{"formula": "As1 Br2 Ge2 Rb1", "sg": "P6̄m2", "xc": "GGA-PBEsol", "elastic modulus C44 [GPa]": 23.88, "Voigt-Reuss-Hill Poisson ratio ν_VRH": 0.300, "polycrystalline P-wave velocity [km/s]": 3.506, "vt (polycrystal) [km/s]": 1.873, "elastic-constant Debye temperature TD [K]": 207.1}
{"formula": "Cd2Zn2Se3Te", "sg": "Cm", "case": "-4.5% biaxial strain in the (001) plane", "xc": "r²SCAN", "theoretical bandgap energy [eV]": 0.60}
{"formula": "C6 Si5 Sn1", "sg": "P3m1", "case": "-1% uniaxial strain parallel to [0001]", "xc": "GGA-PBE", "cell volume per atom [Å3/atom]": 11.3}
{"formula": "Mo1 N2 W1", "sg": "P3m1", "case": "-1% isotropic strain within the (101̄0) plane", "xc": "GGA-PBE", "cell volume per atom [Å3/atom]": 11.8}
{"formula": "WReS4", "case": "sheet", "xc": "GGA-PBEsol", "mean NN distance [Å]": 2.381, "geometric thickness (center to center of the outermost atoms) [Å]": 3.294, "unit cell dimension a [Å]": 3.096, "lattice parameter b [Å]": 5.451, "average W-site bond length (6 nearest neighbors) [Å]": 2.410}
{"formula": "Al1 Cd1 In1 Te4", "sg": "I4̄", "xc": "PET-MAD-S 1.6 (machine-learned potential)", "minimum optical phonon frequency ω_min at the Γ point (imaginary modes negative) [cm-1]": 49.83}
{"formula": "C1 N1 Ta1 W1", "sg": "Pmm2", "xc": "rev-vdW-DF2", "DOS within ~0.2 eV of EF [states/eV per atom]": 0.087}
{"formula": "NiAs-type MoN", "sg": "P63/mmc", "xc": "LAK", "cell volume per atom [Å3/atom]": 10.3, "experimental value": "MoN (P63mc): volume = 10.01 Å³/atom (diffraction)"}